Computed values

BaSrTiSnO6 (Pmmm) / MACE-MPA-0 (machine-learned potential) / cell volume per atom 13 Å3/atom
CuScSe2 (I-42d) / DFT (PBEsol) / cell volume per atom 24 Å3/atom
B6P4SbAs (C222) / MACE-MPA-0 (machine-learned potential) / cell volume per atom 13 Å3/atom
SiC3 (P-4m2) / PET-MAD-S 1.6 (machine-learned potential) / cell volume per atom 8 Å3/atom
Fe3CoPdNi (Amm2) / EAM (force field) / cell volume per atom 12 Å3/atom
ilmenite-type ZnSnO3 (R-3) / MACE-MPA-0 (machine-learned potential) / cell volume per atom 12 Å3/atom
HfTaSe4 (P2/m) / PBE+D3(BJ) / cell volume per atom 22 Å3/atom
GaAl3P3As (Cm) / GFN1-xTB (tight binding) / cell volume per atom 22 Å3/atom
PdCuGe4 (R-3m) / r2SCAN+rVV10 / cell volume per atom 17 Å3/atom
Hf3Zr (P-6m2) / PET-OMat-S (machine-learned potential) / cell volume per atom 23 Å3/atom
Sc2GaAlSe6 (R3) / PET-OMAD-S (machine-learned potential) / cell volume per atom 22 Å3/atom
TaWMoP3 (Amm2) / PET-OMat-S (machine-learned potential) / cell volume per atom 15 Å3/atom
Sn2SiGeO8 (P1) / DFT (PBEsol) / cell volume per atom 18 Å3/atom
YInGe2O7 (C2) / DFT-LDA / cell volume per atom 13 Å3/atom
FeB-type HfSi (Pnma) / PET-MAD-S 1.6 (machine-learned potential) / cell volume per atom 17 Å3/atom; vs lab value: volume = 16.97 Å³/atom (diffraction)
InAlGa2Sb4 (Pmm2) / DFT (r2SCAN) / cell volume per atom 31 Å3/atom
yttrium orthoniobate (P2/c) / MACE-MPA-0 (machine-learned potential) / cell volume per atom 13 Å3/atom; vs lab value: YNbO4 (C2/c): volume = 12.36 Å³/atom (diffraction)
PdSn4 (Ccce) / revPBE / cell volume per atom 26 Å3/atom; vs lab value: volume = 23.55 Å³/atom (diffraction)
Sn3SiO8 (C2/m) / MACE-MPA-0+D3(BJ) (machine-learned potential) / cell volume per atom 11 Å3/atom
Hg2ZnS3 (Imm2) / PET-MAD-S 1.6 (machine-learned potential) / cell volume per atom 24 Å3/atom
Ti2SiGe (Pmn21) / DFT (PBEsol) / cell volume per atom 15 Å3/atom
TiZrSi4 (Pm) / DFT (r2SCAN) / cell volume per atom 15 Å3/atom
Ta6C2N (P312) / MACE-MPA-0 (machine-learned potential) / cell volume per atom 14 Å3/atom
SnGeSi4 (Imm2) / DFT (PBE) / cell volume per atom 23 Å3/atom